Simulation summary

Calculations on H6O2ICl in R3m, no. 160 with TM yield a computed band-gap energy of 4.56 eV.

With DD-RSH-CAM, we obtain for Cs5CuSbAs in R3m a computed band-gap energy of 1.76 eV.

Calculations on Zn4CdSe3Te2 in Imm2, no. 44 with r²SCAN+rVV10 yield a computed band-gap energy of 1.22 eV.

Calculations on Pd4PtNiMg6 in I4/mmm, no. 139 (+1.6% axial strain in the [001] direction) with LDA yield a computed band-gap energy of 0.00 eV.

Calculations on Ni2Sr2Si5Ge in Amm2, no. 38 (6 GPa) with BEEF-vdW yield a computed band-gap energy of 0.00 eV.

Calculations on AlGa2Mn3 in Cmmm, no. 65 (sheared by +3% between the [010] and [001] axes) with mBEEF yield a computed band-gap energy of 0.00 eV.

With r²SCAN, we obtain for chalcopyrite CuAlS2 in I-42d (+2% uniaxial strain along [001]) a computed band-gap energy of 2.27 eV. When unstrained CuAlS2 (chalcopyrite, I-42d) is measured, the band gap is 3.5 eV.

Calculations on Zr3Cu2AuAl3 in P-62m with r²SCAN yield a computed band-gap energy of 0.00 eV.

Calculations on TiK3NaS4 in P-43m, no. 215 (in the unit cell of NaAg3TiS4) with evGW0@PBEsol yield a computed band-gap energy of 3.84 eV.

With LDA, we obtain for GeO2 in C2/c a computed band-gap energy of 3.14 eV. Experiment gives GeO2 (rutile, P42/mnm) a band gap of 4.68 eV (10 K, optical absorption).

With r²SCAN+D3(BJ), we obtain for Pt2Ta2HfS10 in C2/m, no. 12 (-0.75% (100) biaxial strain) a computed band-gap energy of 0.00 eV.

With r²SCAN, we obtain for MoV3Si2 in Fmm2, no. 42 a computed band-gap energy of 0.00 eV.

With HLE17, we obtain for KIF2 in P63/mmc, no. 194 a computed band-gap energy of 2.60 eV.

Calculations on PbIn2Cl6 in R3, no. 146 (in the unit cell of In2PbBr6) with HSE yield a computed band-gap energy of 3.87 eV.

With rVV10, we obtain for MgTiPd2 in Fm-3m a computed band-gap energy of 0.00 eV.

Calculations on In2C3 in C2/m, no. 12 with r²SCAN+SOC yield a computed band-gap energy of 0.00 eV.

Calculations on ZrSrN2 in R-3m, no. 166 with r²SCAN0 yield a computed band-gap energy of 2.08 eV.

With PBEsol+DMFT, we obtain for RhTa in Cmcm, no. 63 a computed band-gap energy of 0.00 eV. In the lab, RhTa (phase not stated) shows a band gap of 0 eV (a metal, no gap).

With DD-RSH-CAM, we obtain for TiS2 in Pbcn, no. 60 a computed band-gap energy of 0.98 eV. When TiS2 (CdI2 type, P-3m1) is measured, the band gap is 0.3 eV (single crystal).

With MS-PBEl, we obtain for BaLi2SbP in I4mm, no. 107 (in the unit cell of Li2BaAsP) a computed band-gap energy of 0.22 eV.

With PBEsol+DMFT, we obtain for WVS4 in Amm2, no. 38 (in the unit cell of NbWS4) a computed band-gap energy of 0.00 eV.

With HSE, we obtain for In2Al2AsBi3 in P3m1, no. 156 (in the unit cell of In2Al2AsSb3) a computed band-gap energy of 0.00 eV.

Calculations on BiLi2Rb4Sb in Amm2, no. 38 (-3% axial strain in the [001] direction) with evGW0@PBEsol yield a computed band-gap energy of 1.24 eV.

Calculations on Nb2Sc5O12 in C2/m, no. 12 with HSE yield a computed band-gap energy of 0.00 eV.